formula	symmetry	method	volume [Å^3/atom]	lab value
YPd2Sn	Fm-3m	PBEsol	18.7	volume = 18.96 Å³/atom (diffraction)
CuSnF₆	P-1	HSE06	14.3	volume = 13.44 Å³/atom (diffraction)
Pd₂Hf₃Si₄	C2/m	PET-OMat-S (machine-learned potential)	16.5	-
Cu₂RhI₆	R-3	r2SCAN+D3(BJ)	29.4	-
CrCo₄	I4/m	MEAM (force field)	11.1	-
IrAl₃	P6₃/mmc	r2SCAN-L	15.3	-
Rb₂NbCl₄Br₂	I4/mmm	PBEsol	28.8	-
Nb₂S	P4/nmm	r2SCAN+D3(BJ)	16.9	-
Sc₃CuZn₂CdSi₂	Amm2	PBEsol	16.6	-
Hf2VSe6	R-3	rev-vdW-DF2	23.1	-
BaRh₂GeP	I4mm	r2SCAN	20.8	-
GdSn₂	Cmcm	r2SCAN	26.8	-
Cs₂YbCl₄	I4/mmm	r2SCAN	35.8	-
Hf2ZrRhAu2Al3	Amm2	MACE-MPA-0 (machine-learned potential)	18.1	-
Ba3Sr3Sn2O2	R-3m	LAK	31.0	-
CoAlO₄	Cmmm	r2SCAN	8.8	-